First-principles data

PBEsol predicts that Cl substituting for O (site 2 of 8) in Ga3AlSiO8 [Cm] (1 in 16) has a theoretical widest band gap in the vicinity of the Fermi level of 2.510 eV and a theoretical HOMO-LUMO energy gap ΔE_HL of 0.000 eV.
HSE06 predicts that ordered Ga0.625Al0.375Sb [Cm] has a theoretical widest band gap in the vicinity of the Fermi level of 1.031 eV and a theoretical HOMO-LUMO energy gap ΔE_HL of 1.031 eV.
HSE06 predicts that ScIn3Al4N8 [P3m1] has a theoretical widest band gap in the vicinity of the Fermi level of 1.878 eV and a theoretical HOMO-LUMO energy gap ΔE_HL of 1.878 eV.
r2SCAN+SOC gives a neutral H interstitial in In8P5As2Sb [Amm2] (32-atom cell) a theoretical widest band gap in the vicinity of the Fermi level of 0.320 eV and a theoretical HOMO-LUMO energy gap ΔE_HL of 0.000 eV.
HSE06 gives a neutral Cu interstitial in InGa5As5Sb [Pm] (24-atom cell) a theoretical widest band gap in the vicinity of the Fermi level of 0.344 eV and a theoretical HOMO-LUMO energy gap ΔE_HL of 0.000 eV.
HSE06 predicts that a neutral vacancy on the indium sublattice (V_{In}) (site 2 of 2) in In3AlP3As [Cm] (calculated in a cell of 32 atoms) (remark: doubtful: the cell, or its vacuum, may be too small for this result) has a theoretical widest band gap in the vicinity of the Fermi level of 1.707 eV.
r2SCAN+D3(BJ)-ATM predicts that lanthanum at the yttrium position (La_{Y}) in y-YPS (sublattice concentration 1/8) (remark: doubtful: the cell isn't fully relaxed) has a theoretical widest band gap in the vicinity of the Fermi level of 5.950 eV and a theoretical HOMO-LUMO energy gap ΔE_HL of 5.950 eV.
HSE06 predicts that chalcopyrite CuBSe2 has a theoretical widest band gap in the vicinity of the Fermi level of 2.381 eV and a theoretical HOMO-LUMO energy gap ΔE_HL of 2.381 eV.
r2SCAN+D3(BJ) gives a neutral vacancy on the sulfur sublattice (V_{S}) in ordered InSe0.75S0.25 [Pm] (calculated in a cell of 32 atoms) a theoretical widest band gap in the vicinity of the Fermi level of 0.749 eV and a theoretical HOMO-LUMO energy gap ΔE_HL of 0.749 eV.
GW (G₀W₀@r2SCAN) predicts that phosphorus at the arsenic position (P_{As}) (next to 2 B) in InGaBAs3 [Imm2] (sublattice concentration 1/15) has a theoretical widest band gap in the vicinity of the Fermi level of 0.538 eV and a theoretical HOMO-LUMO energy gap ΔE_HL of 0.538 eV.
HSE06 gives indium at the cadmium position (In_{Cd}) in ordered Cd0.25Hg0.75S [I-42m] (sublattice concentration 1/4) a theoretical widest band gap in the vicinity of the Fermi level of 0.638 eV and a theoretical HOMO-LUMO energy gap ΔE_HL of 0.000 eV.
HISS+SOC predicts that sodium at the lithium position (Na_{Li}) in Li2Sn2Se3 [P-1] (sublattice concentration 1/10) has a theoretical widest band gap in the vicinity of the Fermi level of 0.556 eV and a theoretical HOMO-LUMO energy gap ΔE_HL of 0.556 eV.
HSE06 gives a neutral vacancy on the carbon sublattice (V_{C}) (site 2 of 2) in dirubidium rhodizonate [C2/m] (calculated in a cell of 28 atoms) a theoretical widest band gap in the vicinity of the Fermi level of 2.303 eV and a theoretical HOMO-LUMO energy gap ΔE_HL of 1.395 eV.
HSE06 gives Si3CGe2 [C2221] a theoretical widest band gap in the vicinity of the Fermi level of 0.847 eV and a theoretical HOMO-LUMO energy gap ΔE_HL of 0.847 eV.
HSE06 predicts that P substituting for S in Ac2SH4 [R-3m] (1 in 7) has a theoretical widest band gap in the vicinity of the Fermi level of 2.411 eV, a theoretical HOMO-LUMO energy gap ΔE_HL of 1.035 eV, a total magnetization of the cell of 1 Bohr magnetons and a largest local magnetic moment (spin contribution) of 0.588 Bohr magnetons.
In experiments on LuVO4 (I41/amd), the optical gap is 3.76 eV (at an unstated temperature, by optical absorption, on a single crystal). PBEsol predicts that palladium at the lutetium position (Pd_{Lu}) in lutetium vanadate [C2/c] (sublattice concentration 1/4) (remark: doubtful) has a theoretical widest band gap in the vicinity of the Fermi level of 0.789 eV.
In the lab, undoped SrNb2V2O11 (Cm) shows a band gap of 2.01 eV (powder, UV-vis diffuse reflectance). HISS gives tin at the vanadium position (Sn_{V}) (site 1 of 2) in SrNb2V2O11 [Cm] (sublattice concentration 1/4) a theoretical widest band gap in the vicinity of the Fermi level of 3.399 eV, a theoretical HOMO-LUMO energy gap ΔE_HL of 3.399 eV, a total magnetization of the cell of 1 Bohr magnetons and a largest local magnetic moment (spin contribution) of 0.863 Bohr magnetons.
evGW@r2SCAN predicts that ordered CdS0.6Se0.4 [C2] has a theoretical widest band gap in the vicinity of the Fermi level of 1.674 eV and a theoretical HOMO-LUMO energy gap ΔE_HL of 1.674 eV.
HSE06 predicts that a neutral Au vacancy in a sheet of AuInTe2 (32-atom cell) has a theoretical widest band gap in the vicinity of the Fermi level of 1.208 eV, a theoretical HOMO-LUMO energy gap ΔE_HL of 1.208 eV, a total magnetization of the cell of 1 Bohr magnetons and a largest local magnetic moment (spin contribution) of 0.299 Bohr magnetons.
LC-ωPBE predicts that Hg6SeTe5 [P2] has a theoretical widest band gap in the vicinity of the Fermi level of 5.899 eV and a theoretical HOMO-LUMO energy gap ΔE_HL of 5.899 eV.
optB88-vdW predicts that Mg2Hg3Zn2SbTe6 [P1] (two dopants in close proximity) (remark: doubtful: the cells may differ in a second way, such as a distortion that only some of them made, so their differences needn't come from the stated change) has a theoretical widest band gap in the vicinity of the Fermi level of 0.344 eV.
HSE06 gives germanium at the thallium position (Ge_{Tl}) in Sr2TlSbO6 [R-3] (sublattice concentration 1/4) a theoretical widest band gap in the vicinity of the Fermi level of 2.092 eV and a theoretical HOMO-LUMO energy gap ΔE_HL of 0.000 eV.
As measured, undoped Cu2ZnSiTe4 (tetragonal, I-42m) has a band gap of 1.47 eV. HSE06 predicts that iron at the copper position (Fe_{Cu}) in stannite Cu2ZnSiTe4 [I-42m] (sublattice concentration 1/8) has a theoretical widest band gap in the vicinity of the Fermi level of 0.876 eV, a theoretical HOMO-LUMO energy gap ΔE_HL of 0.876 eV, a total magnetization of the cell of 3 Bohr magnetons and a largest local magnetic moment (spin contribution) of 2.849 Bohr magnetons.
In the lab, Sn2TiO4 (P42/mbc) shows a band gap of 1.5 eV (powder, surface photovoltage spectroscopy). LDA gives Sn2TiO4 [P4_2/mbc] a theoretical widest band gap in the vicinity of the Fermi level of 1.106 eV and a theoretical HOMO-LUMO energy gap ΔE_HL of 1.106 eV.